First-principles data

GGA-PBEsol run on TaMoN2 (space group Pmma) finished: volume per atom = 10.1 Å3/atom
EAM (force field) run on Mo2Ag3Co3 (space group Amm2), uniaxially strained by +1.5% along [010] finished: volume per atom = 15.0 Å3/atom
GGA-PBEsol run on In3Al2Sb3As2 (space group Cm), at 1 GPa finished: volume per atom = 29.0 Å3/atom
PET-OMat-S (machine-learned potential) run on BaRu2SiP (space group I4mm) finished: volume per atom = 20.6 Å3/atom
r²SCAN run on Au2CuIn (space group I4/mmm) finished: volume per atom = 17.0 Å3/atom
Stillinger-Weber (force field) run on CdHg3S2TeSe (space group Imm2), Imm2-ordered, unlike-pair fraction 50% finished: volume per atom = 27.8 Å3/atom
r2SCAN+SOC run on Nb2V2Si4As3P (space group I4mm) finished: volume per atom = 15.0 Å3/atom
GGA-PBEsol run on NiRhTe (space group F-43m) finished: volume per atom = 17.3 Å3/atom
HSE run on LaSnSbO6 (space group P312) finished: volume per atom = 14.2 Å3/atom
rVV10 run on C4H10N2S4 (space group P21/c), under 2 GPa pressure finished: volume per atom = 11.1 Å3/atom
GGA-PBEsol run on Sn3O4 (tritin tetraoxide) (space group Pbam) finished: volume per atom = 15.8 Å3/atom
MACE-MPA-0 (machine-learned potential) run on MnGe3S4 (space group Pmmm) (remark: not the ground state) finished: volume per atom = 19.5 Å3/atom
rev-vdW-DF2 run on Mo2O2ICl7 (space group P1), (100) plane strained biaxially by +1.5% finished: volume per atom = 24.7 Å3/atom
GGA-PBEsol run on LuVNO (space group P4/mmm), (001) plane strained biaxially by +1.5% finished: volume per atom = 11.6 Å3/atom
r²SCAN run on CsRbHgTe (space group F-43m) finished: volume per atom = 43.0 Å3/atom
TM run on BaAg2As2 (space group I4/mmm), under 1 GPa pressure finished: volume per atom = 22.3 Å3/atom; vs measured: BaAg2As2 (I4/mmm) at ambient pressure: volume = 23.02 Å³/atom (295 K, diffraction)
LDA run on CoNi3SiGe (space group P3m1), under 3 GPa pressure finished: volume per atom = 10.5 Å3/atom
AM05 run on double perovskite Ba2MnWO6 (space group Fm-3m) (remark: not the ground state) finished: volume per atom = 13.6 Å3/atom
SevenNet-l3i5+D3(BJ) (machine-learned potential) run on Sr5B3O9F (space group Cm) finished: volume per atom = 14.8 Å3/atom; vs measured: Sr5B3O9F (Pnma): volume = 13.86 Å³/atom (diffraction)
HSE run on LaBiAl2O6 (space group P-3m1) finished: volume per atom = 13.1 Å3/atom
r2SCAN+SOC run on TiVMoGa4 (space group I-4m2) finished: volume per atom = 15.1 Å3/atom
r²SCAN run on Ta4V5 (space group I4/mmm) finished: volume per atom = 15.5 Å3/atom
GGA-PBEsol run on CdZn4Se4Te (space group R3m), (0001) plane strained biaxially by +2% finished: volume per atom = 25.2 Å3/atom
MACE-MPA-0 (machine-learned potential) run on V3Si5C8 (space group P3m1) finished: volume per atom = 11.0 Å3/atom
r²SCAN run on Ag3TaSSe3 (space group R3m), (11-20) plane strained biaxially by -1% finished: volume per atom = 29.2 Å3/atom
GGA-PBEsol run on Cs4BeAsP (space group R3m) finished: volume per atom = 40.1 Å3/atom
GGA-PBEsol run on Fe3Pt4Cu (space group P4/mmm) finished: volume per atom = 13.4 Å3/atom
MS-PBEl run on Nb2TaAu2 (space group I4/mmm) finished: volume per atom = 17.4 Å3/atom
GGA-PBEsol run on Ti2Si2CrC5 (space group P3m1) finished: volume per atom = 11.5 Å3/atom
r²SCAN run on VHg (space group P21/m) finished: volume per atom = 18.0 Å3/atom
GFN1-xTB (tight binding) run on CSi7 (space group P-4m2), uniaxially strained by -1.5% along [110] finished: volume per atom = 18.7 Å3/atom
PET-OMat-S (machine-learned potential) run on CaNiSi2 (space group Cmcm) finished: volume per atom = 16.9 Å3/atom